Simulation summary

| Crystal | Space group | Case | experiment | Functional | Result |
|---|---|---|---|---|---|
| h-magnesium monoxide | - | P = 2 GPa | MgO (Fm-3m) at ambient pressure: volume 9.44 Å³/atom (diffraction) | r²SCAN | V/N 10.8 Å3/atom |
| cubic AlOSr3 | Pm-3m | fixed Sr3InO cell | - | HSE06 | density of electronic states g(E) within roughly 0.2 eV on either side of the Fermi level 0.742 states/eV per atom |
| Sr2PtH4 | I4/mmm | - | - | HSE06 | E_f -0.67 eV per atom |
| tetragonal Ag2CuS4Sn | I-4 | - | - | LDA | density of electronic states g(E) within roughly 0.2 eV on either side of the Fermi level 0.545 states/eV per atom |
| rhombohedral CaI6In2Pb | R3 | - | - | PBEsol | Hill-averaged shear modulus G_H 3.87 GPa; isotropic Young's modulus in the Voigt–Reuss–Hill (VRH) scheme 10.85 GPa; elastic stiffness c11 23.97 GPa; elastic stiffness c12 17.98 GPa; elastic stiffness c13 15.53 GPa; elastic stiffness c33 19.12 GPa |
| hexagonal GeSn | P6_3mc | +1% strain along [0001], no Poisson relaxation | - | HSEsol | density of electronic states g(E) within roughly 0.2 eV on either side of the Fermi level 0.008 states/eV per atom |
| trigonal Al3Au2 | P-3m1 | - | - | PBEsol | lowest zone-center optical phonon frequency (negative if imaginary) 40.06 1/cm |
| Sc2PbSnO6 | R-3 | - | - | PET-MAD-S 1.6 (machine-learned potential) | elastic stiffness c44 47.14 GPa; Poisson's ratio ν_H in the Hill approximation 0.310; isotropic aggregate V_P 5.942 km/s; transverse wave speed c_T in a polycrystalline solid 3.115 km/s; θ_D from the mean sound velocity 429.0 K |
| rhombohedral Ca4ClHN2 | R-3m | - | - | PET-MAD-S 1.6 (machine-learned potential) | E_f -1.38 eV per atom |
| rhombohedral caesium tin bromide (CsSnBr3) | R-3c | - | - | r²SCAN+D3(BJ)-ATM | E_f -1.53 eV per atom |
| 2H-metallic silver | - | - | - | HSE06 | lowest zone-center optical phonon frequency (negative if imaginary) 69.82 1/cm |
| tetragonal Er2O2Sb | I4/mmm | - | - | r²SCAN | V/N 19.2 Å3/atom |
| triclinic Au2GaInSeTe3 | P1 | P = 6 GPa | - | HSE06 | lowest zone-center optical phonon frequency (negative if imaginary) 25.53 1/cm |
| Cs2MoCl4Br2 | I4/mmm | - | - | HSE06 | E_f -1.54 eV per atom |
| Lu2SbTe | C2/m | - | - | r²SCAN | density of electronic states g(E) within roughly 0.4 eV on either side of the Fermi level 0.370 states/eV per atom; Γ-point frequency of the computational cell's topmost phonon branch 163.0 1/cm |
| trigonal HfN6Nb3Ti2 | P3m1 | - | - | PBEsol | elastic stiffness c33 627.2 GPa; elastic stiffness c44 126.9 GPa; Poisson's ratio ν_H in the Hill approximation 0.268; isotropic aggregate V_P 7.909 km/s; transverse wave speed c_T in a polycrystalline solid 4.451 km/s; θ_D from the mean sound velocity 679.1 K |